Within DFT (LDA), the (001) face of vanadium tetraphosphide in C2/c (8.1-Å-thick slab) is found to have a DOS within ~0.2 eV of E_F of 0.599 states/eV per atom. Within HISS+SOC, the (100) surface of LaIr2GeP in P4/nmm (4.1 Å film) (remark: doubtful) is found to have a DOS within ~0.2 eV of E_F of 0.527 states/eV per atom. The (10-10) face of MgCu3Ga2 in P63/mmc (3.6-Å-thick slab) was studied in DFT-PBEsol (remark: doubtful), where its DOS within ~0.2 eV of E_F equals 0.417 states/eV per atom. Within DFT-r2SCAN, the (10-10) face of AuBi2Sb in R-3m (7.4-Å-thick slab) is found to have a DOS within ~0.2 eV of E_F of 0.261 states/eV per atom. The (11-20) face of YScSb2 in P-3m1 (12.6-Å-thick slab) was studied in DFT-HSE06, where its DOS within ~0.2 eV of E_F equals 0.092 states/eV per atom. Within DFT-HSE06, a (001) thin film of silver nickel oxide (~7 Å thick, indexed on the ordered crystal's axes, outermost Ag replaced by Au) is found to have a DOS within ~0.2 eV of E_F of 0.067 states/eV per atom, a near-E_F spin polarization of 36.52 % and a largest local magnetic moment (spin contribution) of 1.035 μ_B. Within HISS, the (11-20) surface of ScZrPSe in R3m (9.2 Å film) is found to have a DOS within ~0.2 eV of E_F of 0.393 states/eV per atom. Experiment gives La2Mn2O3Se2 (I4/mmm) an ordered moment of 4.5 μB (tetragonal layered, for Mn, neutron powder diffraction). La2Mn2O3Se2 in I4/mmm was studied in DFT-PBEsol (remark: not the ground state), where its DOS within ~0.2 eV of E_F equals 0.435 states/eV per atom, its near-E_F spin polarization equals -18.03 % and its largest local magnetic moment (spin contribution) equals 3.486 μ_B. Within DFT (LDA), the (100) face of BaPt2Ga2 in P4/nmm (8.9-Å-thick slab) is found to have a DOS within ~0.2 eV of E_F of 0.448 states/eV per atom. Within HISS, a (001) thin film of MgZrSn (thickness t ≈ 8 Å (ordered-cell indices)) is found to have a DOS within ~0.2 eV of E_F of 0.434 states/eV per atom. Ag4CuZn5 in P4/mmm was studied in r2SCAN+SOC, where its DOS within ~0.2 eV of E_F equals 0.245 states/eV per atom. The (100) face of PrCu2Ge2 in I4/mmm (4.1-Å-thick slab) was studied in PBEsol+SOC, where its DOS within ~0.2 eV of E_F equals 1.741 states/eV per atom, its largest local magnetic moment (spin contribution) equals 2.048 μ_B and its magnitude of the largest atomic orbital magnetic moment equals 1.621 μ_B. The (110) face of Mg4AgIn5 in P4/mmm (6.8-Å-thick slab) was studied in HSE03 (remark: doubtful), where its DOS within ~0.2 eV of E_F equals 0.415 states/eV per atom. Within r2SCAN-L, a nanosheet of Ti2SiAsTe2 in P-4m2 (1 layer thick) is found to have a DOS within ~0.2 eV of E_F of 0.344 states/eV per atom. Within DFT-HSE06, the (110) surface of Ca2LaCu in P4mm (5.1 Å film) is found to have a DOS within ~0.2 eV of E_F of 0.669 states/eV per atom. Within r2SCAN+SOC, the (111) face of TiRh3 in Pm-3m (13.2-Å-thick slab) is found to have a DOS within ~0.2 eV of E_F of 0.958 states/eV per atom.